Calculations on NiBiO3 (space group R3c) with SevenNet-l3i5 (machine-learned potential) (remark: doubtful: it relaxed to a cell whose proportions differ from the given one's by over 8%; without LO-TO splitting) yield a maximum zone-center phonon frequency (no LO-TO splitting) of 405 cm-1.
With GGA-PBE, we obtain for Ni3Zn2O5 (space group R-3m) (alternating spin-up and spin-down (11-20) planes) a mass density of 6.647 g/cm3 and an average nearest-neighbor distance ⟨dNN⟩ of 2.111 Å.
Calculations on Pb3GeTe4 (space group P4/mmm) with GFN1-xTB (tight binding) yield an average volume per atom of 28.2 Å³ per atom.
With MS2, we obtain for Ca2BiNbO6 (space group P4/mmm) (remark: doubtful: it includes the strain energy of another functional's geometry) a formation energy per atom of -2.18 eV/atom.
Experiment gives AlSb (F-43m) a volume of 28.86 Å³/atom (diffraction). With r2SCAN+D4, we obtain for wurtzite AlSb an average volume per atom of 29.2 Å³ per atom.
With rev-vdW-DF2, we obtain for B2NSb (space group P-6m2) a formation energy per atom of 1.59 eV/atom.
Calculations on ordered Zn0.5Hg0.5S0.5Te0.5 (space group Pmm2) with DFT-LDA yield a formation energy per atom of -0.39 eV/atom.
Calculations on PbRbI2Br (space group Pmmm) (under a pressure of 1.5 GPa, starting symmetry P21/m) with PET-OMat-S (machine-learned potential) yield an average volume per atom of 42.4 Å³ per atom.
Experimentally, unstrained Ta2O5 (Pmmm) has a volume of 12.73 Å³/atom (diffraction). Calculations on Ta2O5 (space group Cm) (under uniaxial strain of +3% in the [001] direction) with MACE-MPA-0+D3(BJ) (machine-learned potential) yield an average volume per atom of 13.2 Å³ per atom.
With GGA-PBEsol, we obtain for Tl3B2Ta2NbO12 (space group Amm2) (on the lattice of K3B2Ta2NbO12) an electron effective mass of 0.66 m0.
With GGA-PBE, we obtain for TiSiTaC3 (space group C222) a configurational energy (Imm2 ordering taken as zero) of 39.63 meV per atom.
In the lab, InSb (F-43m) shows a volume of 33.85 Å³/atom (diffraction). Calculations on beta-tin-type InSb (space group I-4m2) with GGA-PBEsol yield an average volume per atom of 26.7 Å³ per atom.
Calculations on LaLuO3 (space group C2/m) (+2% uniaxial strain along [100]) with r²SCAN yield a maximum distance from La to its first-shell neighbors of 2.617 Å and a strain averaged over the two transverse directions of -0.665 %.
Calculations on CaK2H2Br2 (space group P4/mmm) with SevenNet-0+D3(BJ) (machine-learned potential) yield a lowest q = 0 optical phonon frequency ν_opt (minus sign if imaginary) of 36.44 cm-1.
Calculations on NiPtFe2 (space group Cmmm) with MACE-MPA-0 (machine-learned potential) yield a formation energy per atom of -0.13 eV/atom.
With GGA-PBEsol, we obtain for AlCu7 (space group R-3m) (-0.8% (11-20) biaxial strain) an average volume per atom of 11.7 Å³ per atom.
Calculations on ordered GeHf0.5Zr0.5O3 (space group P4/mmm) with SevenNet-0 (machine-learned potential) yield a C44 of 23.40 GPa.
With GGA-PBEsol, we obtain for an ultrathin sheet of V3SSe2Te3 (in the unit cell of Pt3SSe2Te3) (remark: doubtful) a work function of 5.28 eV.
With GFN1-xTB (tight binding), we obtain for Cu5AuCl6 (space group R3) a C13 of 48.34 GPa, a C33 of 81.39 GPa and a C44 of 8.57 GPa.
With PET-OMAD-S (machine-learned potential), we obtain for PbGe2 (space group P-3m1) a polycrystalline shear modulus in the Voigt-Reuss-Hill approximation of 20.16 GPa, a Young's modulus (Voigt–Reuss–Hill average) of 52.76 GPa, a C11 of 74.58 GPa, a C12 of 32.77 GPa, a C13 of 27.93 GPa and a C33 of 87.29 GPa.
Calculations on AlGaN2 (space group P3m1) with GGA-PBEsol yield an average volume per atom of 10.9 Å³ per atom.
Calculations on a sheet of In3GaTe2Se2 (-1% uniaxial strain in its plane, at right angles to a shortest lattice vector) with GGA-PBEsol yield an elastic strain energy of 0.674 meV per atom and an in-plane uniaxial stress (+ tensile, − compressive) of -0.469 N/m.
Calculations on RuSe2 (space group Pnnm) (in the unit cell of FeSe2) with GGA-PBEsol yield a bulk elastic modulus of 261 GPa.
Calculations on Fe2LaBaO6 (space group R32) with HSE yield a largest local magnetic moment (spin contribution) of 3.749 Bohr magnetons.
Calculations on ordered W0.5Mo0.5O3 (space group P4cc) with RPBE (remark: doubtful) yield a harmonic mean of the directional hole effective masses of 3.239 m0.
With HSE06@PBE, we obtain for MgZnRh4O8 (space group F-43m) a computed bandgap energy of 2.54 eV.
With SevenNet-l3i5 (machine-learned potential), we obtain for NiMoSi (space group F-43m) a lowest q = 0 optical phonon frequency ν_opt (minus sign if imaginary) of 231.9 cm-1.
Calculations on ordered Hf0.5Ti0.5O (space group R-3m) (pressurized to 5 GPa) with GGA-PBE yield a density of electronic states g(E) within roughly 0.2 eV on either side of the Fermi level of 0.610 states/eV per atom and an average Fermi velocity of 4.116 10⁵ m/s.
With GGA-PBEsol, we obtain for LaBaLiTeO6 (space group F-43m) an average volume per atom of 12.6 Å³ per atom.
Calculations on Al2Ni9Ge (space group P4/mmm) (+2.25% (100) biaxial strain) with GGA-PBEsol yield an average volume per atom of 11.1 Å³ per atom.
When InTe (tetragonal TlSe-type, I4/mcm) is measured, the band gap is 0.4 eV (77 K, scanning tunnelling spectroscopy). With r2SCAN+D3(BJ), we obtain for InTe (space group P63/mmc) a computed bandgap energy of 0.00 eV.
With rev-vdW-DF2, we obtain for SnTaSe4 (space group P2/m) an average volume per atom of 25.7 Å³ per atom.